CsCl-type MgRh (space group Pm-3m) | DFT-PBEsol | bulk modulus K: 129 GPa
TiS2 (space group P63/mmc), -1.5% uniaxial strain along [0001], other dimensions held | rVV10 | mean nearest-neighbour distance: 2.461 Å | d_min(Ti–first shell): 2.461 Å | longest Ti bond length in the first coordination shell: 2.461 Å
2H-zinc selenide | DFT (r2SCAN) | bulk modulus K: 65 GPa; vs lab value: ZnSe (F-43m): bulk modulus = 64 GPa
CoNi3GeSi3 (space group Pm), (010) in-plane biaxial strain of +1% | MACE-MPA-0 (machine-learned potential) | total energy per atom referenced to zero strain: 0.891 meV/atom | average in-plane normal stress (+ tensile, − compressive): 1.159 GPa
HfSn3Se8 (space group Cmmm), external pressure of 1 GPa | DFT-PBEsol | volume: 24.8 Å^3/atom
TaSbO5 (space group P1), ordering with P1 symmetry, 33% of pairs unlike | DFT (r2SCAN) | energy relative to the ordered Pm structure: -14.51 meV/atom
GeSc2TiO6 (space group R3) | DFT (LDA) | volume: 11.4 Å^3/atom
TiMoS2Te2 (space group P-6m2), +1% biaxial strain in the (0001) plane | rev-vdW-DF2 | mean density of states in a window of roughly ±0.2 eV centred on E_F: 0.706 states/eV per atom | total energy per atom referenced to zero strain: 1.496 meV/atom | average in-plane normal stress (+ tensile, − compressive): 1.039 GPa
CoNiCu (space group I4mm) | DFT-PBEsol | volume: 10.7 Å^3/atom
BiSbS3 (space group C2) | r2SCAN+D4 | harmonic average of the effective mass of holes over crystal directions: 0.824 m₀
Hf2ZrTiO8 (space group I-4), +2.4% biaxial strain in the (100) plane | DFT-PBEsol | electron band mass: 2.39 m₀
ZrSnS2Se2, sheet, -1% uniaxial strain along a shortest lattice vector | LAK (remark: doubtful) | ionization potential: 6.26 eV
Na4SeSO8 (space group F222), ε_[100] = -1.2%, uniaxial | r2SCAN+D3(BJ) | volume: 12.8 Å^3/atom
gamma-indium sulfide (space group P-3m1), (0001) in-plane biaxial strain of -2% | PBE+D3(BJ) | theoretical E_g: 0.58 eV; vs lab value: In2S3 (γ, P-3m1): optical gap = 1.44 eV (300 K, Sb-doped, absorption)
SnPt2S2Te3Se, sheet | vdW-DF-cx | electron band mass: 0.93 m₀
ordered In0.75Ga0.25Se (space group P3m1), (0001) in-plane biaxial strain of +2% | PET-OMAD-S+D3(BJ) (machine-learned potential) | total energy per atom referenced to zero strain: 5.542 meV/atom | average in-plane normal stress (+ tensile, − compressive): 1.612 GPa
VSnS4 (space group P2/m), ε_[001] = -1.6%, uniaxial | DFT (r2SCAN) | mean density of states in a window of roughly ±0.2 eV centred on E_F: 0.444 states/eV per atom | spin polarisation near the Fermi level: 77.93 % | highest spin moment of any atom: 1.207 μB
L21 AuAgZn2 | MACE-MPA-0 (machine-learned potential) | bulk modulus K: 103 GPa
Ca2AgGe (space group P4/mmm) | vdW-DF-cx (remark: doubtful: it includes the strain energy of another functional's geometry) | ΔE_f: -0.49 eV/atom
Mg2CrMoO8 (space group Amm2), ε_[100] = -0.75%, uniaxial | hybrid DFT (HSE06) (remark: doubtful: the run may have ended in a false, metastable or unconverged electronic or spin state) | theoretical E_g: 3.90 eV
ordered HgS0.25Te0.75 (space group P-4m2), lattice parameters set to Cd4STe3 values | DFT-PBE | mean nearest-neighbour distance: 2.769 Å | avg. NN distance at the Hg site (4 neighbors): 2.794 Å
Zn2PBr (space group R3m), under biaxial strain of +2% in the (0001) plane, other dimensions fixed | PET-MAD-S 1.6+D3(BJ) (machine-learned potential) | total energy per atom referenced to zero strain: 7.836 meV/atom | average in-plane normal stress (+ tensile, − compressive): 2.620 GPa
high quartz (silica), (0001) in-plane biaxial strain of +2% | non-SCC DFTB (tight binding) | volume: 13.2 Å^3/atom; vs lab value: unstrained SiO2 (P6222): volume = 13.23 Å³/atom (diffraction)
HfWO5 (space group Pmma) | CHGNet 0.3.0 (machine-learned potential) | lowest q = 0 optical phonon frequency ν_opt (minus sign if imaginary): -33.86 cm-1